Simulation summary

With r²SCAN, we obtain for orthorhombic PtSiCSn (Pmm2, #25) a volume of 17 Å³/atom.
With r²SCAN, we obtain for TaVIr10 (Imm2) a volume of 14 Å³/atom.
As measured, Pd2B (Pnnm) has a volume of 12.47 Å³/atom (diffraction). With PBEsol, we obtain for Pd2B (I4/mcm) a volume of 12 Å³/atom.
Calculations on hexagonal PtSSe (P6_3mc, #186) with SCAN+rVV10 yield a volume of 20 Å³/atom.
Calculations on tetragonal Hg2ZnSe2Te (I-4m2, #119) with r²SCAN yield a volume of 29 Å³/atom.
Calculations on Mg2ZnAl (Pm) with PBEsol yield a volume of 18 Å³/atom.
Calculations on NbSn3S2Se6 (P3m1) with rev-vdW-DF2 yield a volume of 24 Å³/atom.
Calculations on GaAl2Se3 (C2/m) with HSE06+D3 yield a volume of 26 Å³/atom.
With PBEsol, we obtain for rhombohedral Mg3N2 (R-3c, #167) a volume of 12 Å³/atom.
With PET-OMat-S (machine-learned potential), we obtain for monoclinic NiFe2Se4 (C2/m, #12) (under biaxial strain of -2.25% in the (001) plane) a volume of 16 Å³/atom.
Calculations on monoclinic La4PdAuSn8 (Cm, #8) with MACE-MPA-0 (machine-learned potential) yield a volume of 28 Å³/atom.
With r²SCAN, we obtain for rhombohedral Ni7Co (R-3m, #166) a volume of 11 Å³/atom.
In the lab, TaC (Fm-3m) shows a volume of 11.04 Å³/atom (diffraction). With r²SCAN, we obtain for rocksalt TaC a volume of 11 Å³/atom.
With TM, we obtain for trigonal Nb2C (P-3m1, #164) (under biaxial strain of +0.75% in the (10-10) plane) a volume of 14 Å³/atom.
Calculations on tetragonal PrAgAl3 (I4mm, #107) (under biaxial strain of -0.75% in the (100) plane) with PET-OMat-S (machine-learned potential) yield a volume of 21 Å³/atom.
Calculations on RuB (P-6m2) with PET-OMat-S (machine-learned potential) yield a volume of 10 Å³/atom.
Calculations on monoclinic Cd2Hg2S3Se (Pm, #6) (under biaxial strain of -2.25% in the (010) plane) with r²SCAN yield a volume of 26 Å³/atom.
With PBEsol, we obtain for ilmenite CdSnO3 (R-3) a volume of 13 Å³/atom.
Calculations on orthorhombic SrPtSn2 (Cmcm, #63) with PET-MAD-S 1.6 (machine-learned potential) yield a volume of 26 Å³/atom.
With r²SCAN, we obtain for HgIn2PbI3Cl (P-1) (P1 order with 47% unlike pairs) a volume of 37 Å³/atom.
In experiments on InBO3 (R-3c), the volume is 10.36 Å³/atom (296 K, diffraction). With MACE-MPA-0 (machine-learned potential), we obtain for calcite-type InBO3 (R-3c) a volume of 11 Å³/atom.
Experiment gives C20H8N2S4 (P21) at ambient pressure a volume of 12.16 Å³/atom (298 K, diffraction). Calculations on monoclinic C20H8N2S4 (P2_1, #4) (at p = 6 GPa) with optPBE-vdW yield a volume of 10 Å³/atom.
With r²SCAN, we obtain for orthorhombic NbCoGe (Pnma, #62) a volume of 14 Å³/atom.
With PBEsol, we obtain for orthorhombic AlNi5 (Cmmm, #65) a volume of 11 Å³/atom.
With rVV10, we obtain for monoclinic HfPd2Se6 (C2/m, #12) (under biaxial strain of +1% in the (010) plane) a volume of 24 Å³/atom.
As measured, H4CuO2Cl2 (Pmna) at ambient pressure has a volume of 12.48 Å³/atom (diffraction). With rev-vdW-DF2, we obtain for eriochalcite (H4CuO2Cl2) (at p = 7.5 GPa) a volume of 10 Å³/atom.
Calculations on PbTaNO2 (P4mm) with WC yield a volume of 14 Å³/atom.
Calculations on hexagonal MoRu3Co2 (P-6m2, #187) with PBEsol yield a volume of 13 Å³/atom.
Calculations on orthorhombic RbVSiO4 (Pna2_1, #33) with PBE+U yield a volume of 17 Å³/atom.
With PBEsol, we obtain for monoclinic Mo7Ni3 (C2/m, #12) a volume of 14 Å³/atom.
With r²SCAN+D3(BJ), we obtain for N2O (Pnma) (at 4 GPa) a volume of 12 Å³/atom.
Experimentally, MnPd (P4/mmm) at ambient pressure has a volume of 14.84 Å³/atom (diffraction). Calculations on tetragonal MnPd (P4/mmm, #123) (at p = 3 GPa) with OFR2 (remark: not the ground state) yield a volume of 14 Å³/atom.